{"compound": "CHf₃N₂", "space_group": "P2/m", "system": "+2% biaxial strain in the (100) plane", "method": "PET-OMAD-S (machine-learned potential)", "V/N [Å³ per atom]": 12.0}
{"compound": "carbon dioxide", "space_group": "C2/c", "method": "DFT (PBEsol)", "remark": "doubtful", "harmonic average of the effective mass of holes over crystal directions [m₀]": 1.873}
{"compound": "Si₁₁Sn", "space_group": "R3", "method": "PET-OMat-S (machine-learned potential)", "G_VRH [GPa]": 54.08, "Hill Young's modulus E_H [GPa]": 132.4, "elastic stiffness constant C11 [GPa]": 155.9, "elastic stiffness constant C12 [GPa]": 48.64, "elastic stiffness constant C13 [GPa]": 31.99, "elastic stiffness constant C33 [GPa]": 182.6}
{"compound": "rock-salt zirconium mononitride", "system": "+1.5% uniaxial strain along [001]", "method": "DFT (PBEsol)", "D(E) averaged from about 0.2 eV below to about 0.2 eV above E_F [states/eV per atom]": 0.331, "mean magnitude of the group velocity on the Fermi surface [10⁵ m/s]": 10.17, "E_strained − E_unstrained [meV/atom]": 3.991, "σ (uniaxial, tension positive) [GPa]": 7.453}
{"compound": "InLi₂Pb", "space_group": "Fm-3m", "method": "DFT (PBE)", "D(E) averaged from about 0.2 eV below to about 0.2 eV above E_F [states/eV per atom]": 0.336, "mean magnitude of the group velocity on the Fermi surface [10⁵ m/s]": 11.60}
{"compound": "AgIn", "space_group": "P3m1", "system": "+2.4% biaxial strain in the (0001) plane, other dimensions held", "method": "SCAN", "remark": "doubtful: the k-mesh, or the interpolation on it, may be too coarse", "D(E) averaged from about 0.2 eV below to about 0.2 eV above E_F [states/eV per atom]": 0.335}
{"compound": "Cl₆CuK₂Sb", "space_group": "Fm-3m", "method": "HSE03", "computed VBM–CBM gap [eV]": 1.39}
{"compound": "BiSbSeTe₂", "space_group": "Cm", "system": "+3% biaxial strain in the (001) plane", "method": "PBE+D3", "computed E_g^dir [eV]": 0.328}
{"compound": "As₂Ni₂Sr", "space_group": "I4/mmm", "system": "+3% biaxial strain in the (001) plane", "method": "DFT (PBE)", "V/N [Å³ per atom]": 18.6}
{"compound": "rock-salt magnesia", "method": "PBE+D3", "computed E_g^dir [eV]": 4.727, "experimental value": "band gap = 7.8 eV (direct)"}
{"compound": "Al₅CoMoTi", "space_group": "P4/mmm", "system": "+1.5% uniaxial strain along [100]", "method": "DFT (PBE)", "V/N [Å³ per atom]": 14.7}
{"compound": "t-hafnium dioxide", "method": "DFT (PBE)", "remark": "doubtful", "mean NN distance [Å]": 2.081}
{"compound": "hexagonal diamond silicon", "method": "WC", "ΔE relative to R-3 [meV/atom]": -109.4}
{"compound": "CdCs₄F₁₂Ni₃", "space_group": "R-3m", "system": "+1.2% biaxial strain in the (0001) plane", "method": "DFT (r2SCAN)", "V/N [Å³ per atom]": 16.9, "experimental value": "unstrained CdCs4F12Ni3 (R-3m): volume = 16.70 Å³/atom (diffraction)"}
{"compound": "BN₂Sc", "space_group": "P3m1", "method": "DFT (r2SCAN)", "mass density [g/cm^3]": 3.512, "mean NN distance [Å]": 1.740, "cell parameter a [Å]": 2.996, "c [Å]": 20.39, "average distance from the Sc site to its 4 nearest neighbors [Å]": 2.006}
{"compound": "AgCl₆InRb₂ double perovskite", "method": "DFT (r2SCAN)", "computed E_g^dir [eV]": 1.522}